{"formula": "Cd2MgSeTe2(010) slab", "sg": "#8", "case": "9.0 Å thick film", "xc": "DFT (PBE)", "ionization potential [eV]": 5.63}
{"formula": "magnesium zinc sulfide Mg2Zn3S5", "sg": "#160", "case": "(11-20) surface, 7.7 Å thick film", "xc": "WC", "ionization potential [eV]": 6.21}
{"formula": "YScInN3", "sg": "Imm2", "case": "(010) surface, 4.7 Å film", "xc": "HSE06 hybrid DFT", "ionization potential [eV]": 4.31}
{"formula": "ytterbium magnesium antimonide YbMg2Sb2", "sg": "#164", "case": "(0001) surface, 22.2 Å thick film", "xc": "DFT (PBEsol)", "remark": "4f levels left out", "ionization potential [eV]": 3.80}
{"formula": "Ga2PSb", "sg": "Pmn21", "case": "(100) surface, 8.3 Å film", "xc": "DFT (PBE)", "ionization potential [eV]": 5.09}
{"formula": "scandium copper sulfide ScCuS2", "sg": "#156", "case": "(11-20) surface, 7.5 Å thick film", "xc": "HSE06 hybrid DFT", "ionization potential [eV]": 5.77}
{"formula": "1T-SnSe2", "sg": "#164", "case": "two-dimensional structure, thickness 1 layer", "xc": "DFT-LDA", "ionization potential [eV]": 6.10}
{"formula": "zinc-blende SiGe", "sg": "F-43m", "case": "(110) surface, 5.9 Å film, hydrogen-capped", "xc": "vdW-DF-cx", "ionization potential [eV]": 4.73}
{"formula": "In3AsSb2(010) slab", "sg": "#44", "case": "6.8 Å thick film", "xc": "HSE06 hybrid DFT", "ionization potential [eV]": 5.15}
{"formula": "Zn2SeTe(11-20) slab", "sg": "#160", "case": "8.3 Å thick film", "xc": "DFT (PBE)", "ionization potential [eV]": 5.41}
{"formula": "SnHf2S3Se3", "sg": "#8", "case": "two-dimensional structure, 2 layers thick", "xc": "LAK", "ionization potential [eV]": 6.30}
{"formula": "corundum-type In2O3(0001) slab", "case": "12.1 Å thick film", "measured": "In2O3 (Ia-3): ionisation energy = 8.15 eV", "xc": "DFT (PBEsol)", "ionization potential [eV]": 6.40}
{"formula": "rock-salt BaTe", "sg": "Fm-3m", "case": "(110) surface, 19.7 Å film", "measured": "BaTe (cubic, Fm-3m): ionisation energy = 4.8 eV (298 K, photoelectric threshold)", "xc": "r2SCAN meta-GGA", "ionization potential [eV]": 4.08}
{"formula": "NbBiS2Se2", "sg": "#6", "case": "two-dimensional structure, 2 layers thick", "xc": "r²SCAN+rVV10", "remark": "doubtful", "ionization potential [eV]": 5.68}
{"formula": "Ge2SeTe", "sg": "#26", "case": "two-dimensional structure, 2 layers thick", "xc": "r²SCAN+rVV10", "remark": "doubtful: the cells may differ in a second way, such as a distortion that only some of them made, so their differences needn't come from the stated change", "ionization potential [eV]": 4.27}
{"formula": "cubic CdTe(110) slab", "sg": "#216", "case": "9.2 Å thick film", "measured": "ionisation energy = 5.78 eV ((110) face)", "xc": "DFT (PBE)", "ionization potential [eV]": 5.22}
{"formula": "cadmium oxide CdO", "case": "slab cut parallel to the (110) plane, roughly 9 angstroms thick", "xc": "DFT (PBEsol)", "ionization potential [eV]": 5.76}
{"formula": "SrH2", "case": "(111) film, about 10 Å thick, with Br for the outermost H", "xc": "DFT (PBE)", "ionization potential [eV]": 6.65}
{"formula": "In2GaSe3", "sg": "P1", "case": "sheet, 1 layer", "xc": "r2SCAN meta-GGA", "ionization potential [eV]": 6.16}
{"formula": "cubic SrF2(311) slab", "sg": "#225", "case": "10.6 Å thick film", "measured": "SrF2 (Fm-3m): ionisation energy = 10.96 eV (printed as work function, Fermi energy plus half the gap)", "xc": "DFT (PBEsol)", "ionization potential [eV]": 6.61}
{"formula": "rhombohedral Sb2Se3", "sg": "#166", "case": "two-dimensional structure, 3 layers thick", "measured": "Sb2Se3 (orthorhombic, Pbnm setting, Pnma): ionisation energy = 5.13 eV ((100) face, XPS valence band edge and secondary electron cut-off)", "xc": "PBE+D3", "ionization potential [eV]": 5.15}
{"formula": "cesium potassium tin chloride CsKSnCl6", "sg": "#216", "case": "(110) surface, 3.7 Å thick film", "xc": "DFT (PBE)", "ionization potential [eV]": 7.06}
{"formula": "Cd4SSe3(010) slab", "sg": "#8", "case": "8.5 Å thick film", "xc": "DFT (PBEsol)", "ionization potential [eV]": 5.89}
{"formula": "orthorhombic tridymite (SiO2)", "sg": "#20", "case": "(110) surface, 13.0 Å thick film", "measured": "SiO2 (amorphous): ionisation energy = 9.4 eV", "xc": "DFT (PBE)", "ionization potential [eV]": 6.92}